Task: estimate the DFT-r2SCAN result for Hg3Se2Te [P31m, #157] (remark: doubtful).
Answer: volume 31.6 A^3/atom

Task: estimate the DFT-PBEsol result for orthorhombic cadmium diphosphide (+1% equibiaxial strain in (100)).
Answer: volume 23.1 A^3/atom
When unstrained CdP2 (Pna21) is measured, the volume is 23.07 Å³/atom (diffraction).

Q: What does DFT-PBEsol give for Pb3Cd2S3Te2 [R3m, #160] (uniaxially strained by -1.5% along [1-100])?
A: The volume is 26.0 A^3/atom.

Task: estimate the SevenNet-0+D3(BJ) (machine-learned potential) result for AgCdCO3H [P-6m2, #187].
Answer: volume 12.6 A^3/atom